| Compound | Symmetry | Case | Method | Remark | Result | expt. |
|---|---|---|---|---|---|---|
| Hf2TiWO8 | Pmmm | +0.8% uniaxial strain along [100] | DFT (PBEsol) | - | atomic volume 12 A^3/atom | - |
| orthorhombic Hf2CaBaO6 | #25 | at 6 GPa | DFT (PBEsol) | - | first-shell Ba bond distance (max.) 2.987 Å; volumetric strain -3.360 % | - |
| cubic NiVSi | #216 | - | DFT (PBE) | - | magnetization M 0.3 μ_B/atom | - |
| vacancy-ordered double perovskite Cs2WCl6 | Fm-3m | - | PW91 | - | atomic volume 33 A^3/atom | volume 29.87 Å³/atom (293 K, diffraction) |
| tetragonal SnZnMgSe4 | #82 | - | DFT (PBEsol) | - | enthalpy of formation -0.6 eV per atom | - |
| orthorhombic Ta2SrNaO6 | #65 | +2% biaxial strain in the (001) plane | LAK | - | density of states within about 0.2 eV of the Fermi energy 0.186 states/eV per atom; ΔE vs. the undeformed cell 8.157 meV per atom; half-trace of the in-plane stress tensor (compression negative) 5.865 GPa | - |
| rhombohedral NbTaLi2O6 | #146 | +3.6% biaxial strain in the (0001) plane | DFT (PBE) | - | a 5.375 Å; c-axis length 13.72 Å; D_calc 5.569 g/cm3; nearest-neighbor distance averaged over all atoms 1.974 Å; d_min(Ta–first shell) 1.919 Å; first-shell Ta bond distance (max.) 2.127 Å | - |
| Er6Fe16Ge7 | Fm-3m | - | DFT (PBE) | - | a 11.97 Å | - |
| ZrO2 | P21/c | on the lattice of TiO2 | HSEsol | - | computed E_g^dir 5.781 eV | unstrained ZrO2 (monoclinic, P21/c): smallest direct gap 5.3 eV (electron energy loss spectroscopy) |
| monoclinic Ga3InSe4 | #8 | - | r2SCAN+D3(BJ) | - | computed energy gap 1.2 eV | - |
| cubic SiSn | #225 | - | r2SCAN meta-GGA | without LO-TO splitting | highest Γ-point phonon frequency 185 1/cm | - |
| tetragonal NbHfO4 | #115 | - | MACE-MPA-0 (machine-learned potential) | - | elastic constant C11 354.8 GPa; elastic constant C12 249.4 GPa; elastic constant C13 90.15 GPa; elastic constant C33 287.3 GPa; elastic constant C44 -53.15 GPa | - |
| Sr2NiWO6 | I4/m | - | DFT (PBE) | not the ground state | atomic volume 13 A^3/atom | volume 12.22 Å³/atom (diffraction) |
| tetragonal CSi5N8 | #82 | - | GFN1-xTB (tight binding) | - | v_t (polycrystal) 5.861 km/s; Debye temperature from elastic constants 920.7 K | - |
| rocksalt ZnO | #225 | - | PET-OMat-S (machine-learned potential) | - | atomic volume 10 A^3/atom | ZnO (P63mc): volume 11.90 Å³/atom (298 K, diffraction) |
| cubic WSe3 | #221 | - | DFT (PBE) | - | density of states within about 0.2 eV of the Fermi energy 0.758 states/eV per atom; structural energy difference relative to the P4/ncc form 295.5 meV per atom | - |
| CdZnMn4O8 | F222 | +3% biaxial strain in the (001) plane | DFT (PBEsol) | - | largest atomic spin magnetic moment 3.075 Bohr magnetons; ΔE vs. the undeformed cell 10.42 meV per atom; half-trace of the in-plane stress tensor (compression negative) 4.985 GPa | - |
| trigonal MoWSSe3 | #156 | - | PBE+D3(BJ) | - | a 3.247 Å; c-axis length 12.58 Å; D_calc 7.936 g/cm3; nearest-neighbor distance averaged over all atoms 2.491 Å | - |
| orthorhombic Co2Ge | #62 | +2% biaxial strain in the (010) plane, other dimensions held | DFT (PBEsol) | - | nearest-neighbor distance averaged over all atoms 2.366 Å; d_min(Co–first shell) 2.348 Å; first-shell Co bond distance (max.) 2.780 Å | - |
| rhombohedral AlYO3 | #167 | +3% biaxial strain in the (0001) plane | DFT (PBE) | - | atomic volume 11 A^3/atom | unstrained AlYO3 (P63/mmc): volume 12.34 Å³/atom (diffraction) |
| rutile GeO2 | #136 | started as rutile | HSE06@PBE | - | computed E_g^dir 3.168 eV | band gap 4.68 eV (rutile) |
| orthorhombic Ca3SiS | #74 | - | PET-OMAD-S+D3(BJ) (machine-learned potential) | - | atomic volume 26 A^3/atom | - |
| monoclinic Cu5AgI6 | #6 | +1.5% uniaxial strain along [010] | HSE06+D3(BJ) | - | computed energy gap 2.5 eV | - |
| IrO2 | Pa-3 | - | MACE-MPA-0 (machine-learned potential) | - | Debye temperature from elastic constants 481.7 K | - |
| rhombohedral AlGa4P2As3 | #160 | -1.5% biaxial strain in the (0001) plane | PBE+D4 | - | atomic volume 21 A^3/atom | - |
| tetragonal NbTiSr2O6 | #123 | +3% shear strain between [110] and [001] | DFT (PBE) | - | density of states within about 0.2 eV of the Fermi energy 0.194 states/eV per atom | - |
| cubic K | #229 | - | DFT (PBE) | - | density of states within about 0.2 eV of the Fermi energy 0.746 states/eV per atom; average Fermi velocity 8.349 10⁵ m/s | - |
| tetragonal Cr2TiNbN2 | #99 | - | PET-OMat-S (machine-learned potential) | - | lowest q = 0 optical phonon frequency ν_opt (minus sign if imaginary) 154.4 1/cm | - |
| CsCl-type AlNi | - | -0.75% biaxial strain in the (111) plane | DFT (PBE) | - | density of states within about 0.2 eV of the Fermi energy 0.418 states/eV per atom; average Fermi velocity 6.993 10⁵ m/s; ΔE vs. the undeformed cell 1.644 meV per atom; half-trace of the in-plane stress tensor (compression negative) -2.814 GPa | - |
| rutile NbO2 | - | - | DFT (PBE) | - | D_calc 5.779 g/cm3; nearest-neighbor distance averaged over all atoms 2.029 Å; a 4.959 Å; c-axis length 2.919 Å; ⟨d⟩ from the Nb site to its 6 NNs 2.061 Å | density 5.9 g/cm³ (rutile type), a = 4.82, c = 2.98 Å (C4 (rutile type)) |
| brookite (TiO2) | - | +3% biaxial strain in the (100) plane | DFT (PBEsol) | - | computed energy gap 2.5 eV | unstrained TiO2 (brookite, Pbca): band gap 3.0 eV |
| cubic K3SbCl6 | #225 | - | DFT (PBEsol) | - | electron effective mass m* 0.63 mₑ | - |